First-principles data

Calculations on Ge2SiN4 [No. 9] (-3% biaxial strain in the (010) plane) with PBE0@PBE yield a calculated direct gap Eg,dir of 5.012 eV.

Calculations on Al2AsSb [No. 160] (+1.6% biaxial strain in the (0001) plane) with DFT (PBE) yield a calculated direct gap Eg,dir of 0.284 eV.

Calculations on SrBa2Si6N2O12 [No. 143] (at 6 GPa) with HSE06@PBE yield a calculated direct gap Eg,dir of 6.876 eV.

Calculations on SiGe [No. 8] with GW (G0W0 from PBE) yield a calculated direct gap Eg,dir of 1.471 eV.

Calculations on RbPb2PBr2 [P-6m2] (-1% biaxial strain in the (0001) plane) with r2SCAN meta-GGA yield a calculated direct gap Eg,dir of 0.645 eV.

With revPBE, we obtain for SnSi7 [No. 6] (+1.5% biaxial strain in the (100) plane) (remark: doubtful: the gap is so narrow that the bands may be crossed or inverted) a calculated direct gap Eg,dir of 0.139 eV.

In the lab, SiC (F-43m) shows a smallest direct gap of 6.0 eV (cubic, 300 K). With GW (G0W0 from PBE), we obtain for 3C-SiC a calculated direct gap Eg,dir of 5.631 eV.

With PBE0@PBE, we obtain for W4SSe7 [No. 8] a calculated direct gap Eg,dir of 2.304 eV.

In experiments on unstrained SnPbO3 (Fd-3m), the band gap is 2.8 eV (powder, UV-vis diffuse reflectance). With r2SCANh, we obtain for SnPbO3 [No. 87] (-3% biaxial strain in the (001) plane) a calculated direct gap Eg,dir of 2.803 eV.

Calculations on PbSrNa2S4 [No. 121] with HSE06@PBE yield a calculated direct gap Eg,dir of 2.729 eV.

As measured, SiO2 (P42/mnm) at ambient pressure has an optical gap of 8.75 eV (single crystal, 290 K, optical absorption threshold). With GW (G0W0 from PBE), we obtain for stishovite (SiO2) (at 2 GPa) a calculated direct gap Eg,dir of 7.985 eV.

In experiments on unstrained SnO (P4/nmm), the smallest direct gap is 2.5 eV. Calculations on alpha-SnO [P4/nmm] (+3% biaxial strain in the (001) plane, other dimensions held) with DFT-LDA yield a calculated direct gap Eg,dir of 1.865 eV.